Calculations on OsSbP (P21/c) with r2SCAN yield a bulk modulus of 169 GPa.
Calculations on LiLuSn (F-43m, #216) with r2SCAN yield a bulk modulus of 43 GPa.
As measured, CrVO4 (orthorhombic CrVO4-type (phase III), Cmcm) has a bulk modulus of 63 GPa (300 K, high-pressure powder XRD). Calculations on CrVO4 (Cmmm, #65) with r2SCAN+U yield a bulk modulus of 237 GPa.
With r2SCAN, we obtain for GdNiP (P-6m2, #187) a bulk modulus of 128 GPa.
Calculations on HfMoSn4 (I4/mcm, #140) with r2SCAN yield a bulk modulus of 106 GPa.
Calculations on Th3SnN (Pm-3m, #221) with r2SCAN yield a bulk modulus of 103 GPa.
As measured, Zr3Al3C5 (P63/mmc) has a bulk modulus of 202 GPa (ceramic). With r2SCAN, we obtain for Zr3Al3C5 (R3m, #160) a bulk modulus of 203 GPa.
Calculations on CaB3C (P4/mbm, #127) with r2SCAN yield a bulk modulus of 185 GPa.
Calculations on TiNiGe (P6_3/mmc, #194) with r2SCAN yield a bulk modulus of 167 GPa.
Calculations on CaB2O4 (C2/c, #15) with r2SCAN+rVV10 yield a bulk modulus of 88 GPa.
Calculations on SnTaS2 (P6_3/mmc, #194) with PBE yield a bulk modulus of 73 GPa.
With r2SCAN, we obtain for La2MgAg (Fm-3m) a bulk modulus of 42 GPa.
With r2SCAN, we obtain for GdYbAl6 (I4mm) a bulk modulus of 72 GPa.
When AgInSe2 (chalcopyrite, I-42d) is measured, the bulk modulus is 42 GPa. Calculations on orthorhombic AgInSe2 with r2SCAN+rVV10 yield a bulk modulus of 53 GPa.
With r2SCAN, we obtain for TaV2B2 (P4/mbm, #127) a bulk modulus of 270 GPa.
Calculations on MgAuAl (Pnma) with r2SCAN yield a bulk modulus of 94 GPa.